First-principles data

* HfZr7C4N (space group R3m, #160): MACE-MPA-0 (machine-learned potential) enthalpy of formation -0.9 eV per atom
* Ni3CdAl2 (space group P4/mmm, #123): LDA (remark: doubtful: it includes the strain energy of another functional's geometry) enthalpy of formation -0.5 eV per atom
* magnesium antimonate (space group P-31m, #162): RPA@r2SCAN enthalpy of formation -1.9 eV per atom; vs experimental value: MgSb2O6 (P42/mnm): formation enthalpy -1733 kJ/mol, or -1.996 eV per atom (at 298 K, from the Gibbs energy and entropy)
* Hf2TaSi2Ge (space group Cmmm): HSE06 enthalpy of formation -0.4 eV per atom
* Ta2ZnC (space group R-3m, #166): HSE06 enthalpy of formation -0.5 eV per atom
* TiSn2Pt2Se10 (space group P3m1): rev-vdW-DF2 enthalpy of formation -0.5 eV per atom
* Mg2ZnTe3 (space group Immm): LDA (remark: doubtful: it includes the strain energy of another functional's geometry) enthalpy of formation -0.6 eV per atom
* Hf3W2Se9Te (space group P3m1, #156): r2SCAN (remark: doubtful: it includes the strain energy of another functional's geometry) enthalpy of formation -1.0 eV per atom